Calculated properties

- AgNiTe (space group F-43m, #216), with the lattice vectors of NiCuTe: r²SCAN mean nearest-neighbour (NN) spacing 2.523 Å, mean bond length between the Ag site and its 4 nearest neighbours 2.523 Å
- Sc4Si3GeO14 (space group Pm, #6): r²SCAN calculated electronic band gap 5.15 eV
- In3Ti2Hf (space group P-3m1, #164): PBEsol lowest q = 0 optical phonon frequency ν_opt (minus sign if imaginary) 58.43 cm-1
- Na2NiO2 (space group R-3m): r²SCAN formation energy -1.12 eV atom⁻¹
- Hg2Cd3MgSe2Te4 (space group P1, #1): r²SCAN+D3(BJ) hole eff. mass (directional harmonic avg.) 0.197 m_e, ΔH_mix relative to Cd2HgSeTe2 (Cm) and Mg2HgSeTe2 (Cm) -2.650 meV per atom
- zinc aluminum selenide (ZnAl2Se4) (space group P-42m, #111): MS1 calculated electronic band gap 2.64 eV; vs observed: ZnAl2Se4 (I-4): band gap 3.52 eV (at 13 K, by optical spectroscopy, on a single crystal)
- Na2PdC2 (space group P-3m1), -1.2% uniaxial strain along [0001]: HSE06 ⟨ε_⊥⟩ 0.240 %
- Sn8Ni2AuPd (space group I4/mmm, #139): HSE06 average volume per atom 21.9 Å^3/atom
- BiInTe2 (space group R3m, #160): PET-OMAD-S (machine-learned potential) G_Hill 11.53 GPa, polycrystalline Young's modulus (Hill) 30.50 GPa, C11 36.21 GPa, C12 20.43 GPa, C13 24.79 GPa, C33 50.48 GPa
- Ga2V3HfC2 (space group P3m1, #156): HSE06 calculated electronic band gap 0.00 eV
- SnAlS2 (space group R-3m, #166): optB88-vdW mean density of states in a window of roughly ±0.2 eV centred on E_F 0.178 states/eV per atom, avg. Fermi velocity v_F 8.494 10⁵ m/s
- GaZn2YMg (space group I-4m2, #119), with the lattice vectors of MgYZn2Pb: HSEsol lowest q = 0 optical phonon frequency ν_opt (minus sign if imaginary) 67.69 cm-1
- dibarium silicate (Ba2SiO4) (space group I4/mmm, #139): mBJ calculated electronic band gap 4.67 eV
- CuZnV2 (space group P4mm, #99), with the lattice vectors of V2AuCu: r²SCAN e-ph resistivity at room temperature (I ∥ ab) 34.19 μΩ cm, e-ph resistivity at room temperature (I ∥ c) 127.5 μΩ cm, λ 1.043, electronic MFP λ_e (T = 300 K) 1.983 nm
- RhGeO4 (space group Cmmm, #65), -1% strain applied along the [010] axis: r²SCAN (remark: without LO-TO splitting) maximum zone-center phonon frequency (no LO-TO splitting) 840 cm-1
- Ga5P3As2 (space group C2): LDA formation energy -0.39 eV atom⁻¹